DFT results

Al2PAs (P3m1, trigonal), -2.4% biaxial strain in the (11-20) plane / DFT-PBE / cell volume per atom 22 A^3/atom
InAl2As2Sb (I-4m2) / DFT-PBEsol / cell volume per atom 27 A^3/atom
lutecium (P63/mmc, hexagonal) / DFT-PBEsol / cell volume per atom 28 A^3/atom; vs observed: volume = 29.50 Å³/atom (diffraction)
rock salt scandium monoarsenide / DFT-PBEsol / cell volume per atom 20 A^3/atom; vs observed: volume = 20.39 Å³/atom (diffraction)
TaNbC2 (P4/mmm, tetragonal) / DFT-PBE / cell volume per atom 11 A^3/atom
zinc blende magnesium selenide / DFT-PBEsol / cell volume per atom 26 A^3/atom
ZrTiC (R3m, rhombohedral) / DFT-PBEsol / cell volume per atom 15 A^3/atom
Na2IBr (P4/mmm, tetragonal) / TPSS / cell volume per atom 31 A^3/atom
palladium monosulfide (P42/mmc, tetragonal) / DFT-PBEsol / cell volume per atom 18 A^3/atom; vs observed: PdS (P42/m): volume = 17.08 Å³/atom (diffraction)
TaWMoIr (F-43m, cubic) / MACE-MPA-0 (machine-learned potential) / cell volume per atom 16 A^3/atom
alpha-Sn (Fd-3m), at 4 GPa / DFT-PBEsol / cell volume per atom 32 A^3/atom; vs observed: Sn (Fd-3m) at ambient pressure: volume = 34.19 Å³/atom (diffraction)
AlB2-type TiB2 (P6/mmm) / SCAN / cell volume per atom 8 A^3/atom; vs observed: volume = 8.59 Å³/atom (diffraction)
CsCl-type ruthenium monoaluminide, +1.6% biaxial strain in the (001) plane / DFT-PBEsol / cell volume per atom 13 A^3/atom; vs observed: unstrained RuAl (Pm-3m): volume = 13.39 Å³/atom (diffraction)
Al2PSb (P-4m2), -1% uniaxial strain along [100] / DFT-PBEsol / cell volume per atom 24 A^3/atom
MgZn2SSe2 (I-4m2) / optB88-vdW / cell volume per atom 23 A^3/atom
AlB2-type molybdenum diboride / DFT-PBE / cell volume per atom 9 A^3/atom; vs observed: volume = 8.36 Å³/atom (diffraction)